[AM05] RuAl2 (space group I4/mmm, #139), (001) slab, 8.4 Å thick film: work function = 2.76 eV
[r²SCAN-L] fluorite PaO2, (110) slab, 3.8 Å thick film: theoretical band-gap energy = 0.00 eV
[r²SCAN+rVV10] Ca2SnS4 (space group Ama2, #40), neutral Sn vacancy (VSn), 28-atom supercell, elemental reference states: E_form = 3.79 eV
[GFN1-xTB (tight binding)] Si3C4 (space group Imm2, #44): D(E) averaged from about 0.4 eV below to about 0.4 eV above EF = 0.103 states/eV per atom
[hybrid DFT (HSE06)] ordered Sn0.25Ge0.75 (space group Pmm2, #25), (110) slab, film thickness: 7.1 Å, termination: H: E_vac − E_CBM = 3.28 eV
[DFT (PBEsol)] Mg2CuNiGe2 (space group Ibam): incompressibility = 86 GPa
[DFT (PBEsol)] Ge4Si11C (space group Pm, #6), neutral Si vacancy (VSi) (site 8 of 11), calculated in a cell of 32 atoms: D(E) averaged from about 0.4 eV below to about 0.4 eV above EF = 0.183 states/eV per atom
[MS0] ZrTa2AlC2 (space group P63/mmc, #194): D(E) averaged from about 0.4 eV below to about 0.4 eV above EF = 0.279 states/eV per atom
[hybrid DFT (HSE06)] BeZn3SeTe3 (space group Cm): enthalpy of formation = -0.62 eV per atom
[SG4] Mg2NbRh4In (space group P4/mmm, #123), Ge-for-In substitution (GeIn), 1/4 substitution: energy of substitution = -0.19 eV
[hybrid DFT (HSE06)] Y4N2S2Se (space group C2/m, #12), (010) slab, 3.8 Å thick film: theoretical band-gap energy = 3.16 eV
[hybrid DFT (HSE06)] Cd2Hg2Zn3Te7 (space group Cm), As substituting for Te (site 2 of 7), 1 in 21 (remark: doubtful: it includes the strain energy of another functional's geometry): energy of substitution = 1.55 eV
[DFT (r2SCAN)] CdCl2 (space group R-3m, #166): theoretical smallest valence-to-conduction band gap at the same k-point = 4.316 eV [measured: band gap 6.4 eV (single crystal, near-normal-incidence reflectance)]
[r²SCAN+rVV10] TiCrC2 (space group P63/mmc, #194), Si-for-C substitution (SiC), 1/16 substitution: energy of substitution = 2.87 eV
[DFT (r2SCAN)] Pt6Zn2PbSb3 (space group Pm, #6): enthalpy of formation = -0.43 eV per atom
[r²SCAN+D3(BJ)] BrCl (space group Cmcm, #63), neutral H interstitial (H_i), calculated in a cell of 32 atoms: maximum displacement of a host atom from its unrelaxed position = 0.418 angstrom
[DFT (PBEsol)] YbRh2 (space group Fd-3m) (remark: doubtful): D(E) averaged from about 0.4 eV below to about 0.4 eV above EF = 4.511 states/eV per atom
[hybrid DFT (HSE06)] In6AsSb5 (space group Amm2, #38), neutral antisite Sb on the In sublattice (SbIn) (site 2 of 4), 24-atom supercell, elemental reference states (remark: doubtful: it includes the strain energy of another functional's geometry): E_form = 0.49 eV
[r²SCAN+SOC] Mg3RuRh2Sn3 (space group P-62m), neutral Sn-on-Mg antisite, 27-atom cell: D(E) averaged from about 0.4 eV below to about 0.4 eV above EF = 0.412 states/eV per atom
[HSE03] La5PtZn4 (space group P4/mmm), (110) surface, 7.8 Å film (remark: doubtful: it includes the strain energy of another functional's geometry): surface energy σ = 0.82 J/m2
[SevenNet-l3i5 (machine-learned potential)] CrPdAgAu (space group Pmmm, #47): cell volume per atom = 16.9 Å^3/atom
[hybrid DFT (HSE06)] Sb2Se2Te (space group R-3m, #166), Pd-for-Sb substitution (PdSb), 1/14 substitution (remark: doubtful: the moment doesn't fit the electron count, so bands are partly filled on this k-mesh): theoretical largest energy gap near the Fermi level = 0.287 eV, theoretical electronic gap between occupied and empty levels = 0.000 eV, total magnetization of the cell = 1.25 μB, largest on-site spin moment = 0.546 μB
[DFT (r2SCAN)] TaNbCrRu, slab cut parallel to the (110) plane, ~11 Å thick: work function = 4.59 eV
[hybrid DFT (HSE06)] Ca2Mg5Y (space group I4/mmm, #139): D(E) averaged from about 0.4 eV below to about 0.4 eV above EF = 0.571 states/eV per atom
[OFR2] InGa5AsSb5 (space group P2), neutral Ga vacancy (site 2 of 3), 24-atom cell: theoretical electronic gap between occupied and empty levels = 0.000 eV
[hybrid DFT (HSE06)] Ti3CN2 (space group Cmcm), (010) surface, 12.7 Å film: D(E) averaged from about 0.2 eV below to about 0.2 eV above EF = 0.284 states/eV per atom
[vdW-DF3-opt2] BeCdSnPbAs4 (space group I-4, #82) (remark: doubtful: it includes the strain energy of another functional's geometry): enthalpy of formation = -0.07 eV per atom
[DFT (PBEsol)] MgPd4Sb (space group C2/m, #12), neutral Pd vacancy (VPd) (next to 3 Mg, 7 Pd and 2 Sb), 36-atom supercell, elemental reference states: E_form = 0.85 eV
[DFT (PBEsol)] Cs3ClBr2 (space group P-3m1, #164): lowest ω_opt(Γ) (< 0 if imaginary) = 38.13 cm⁻¹
[hybrid DFT (HSE06)] Cu3PSe4 (space group Pmn21, #31), Sn-for-Cu substitution (SnCu) (site 1 of 2), 1/12 substitution: theoretical largest energy gap near the Fermi level = 0.797 eV, theoretical electronic gap between occupied and empty levels = 0.000 eV [measured: undoped Cu3PSe4 (Pmn21): band gap 1.35 eV (optical band gap)]
[hybrid DFT (HSE06)] Ca2Ag4Al5 (space group Fmmm, #69): D(E) averaged from about 0.4 eV below to about 0.4 eV above EF = 0.262 states/eV per atom
[hybrid DFT (HSE06)] TaSn2 (space group Fddd), (100) surface, 8.4 Å film: D(E) averaged from about 0.2 eV below to about 0.2 eV above EF = 0.456 states/eV per atom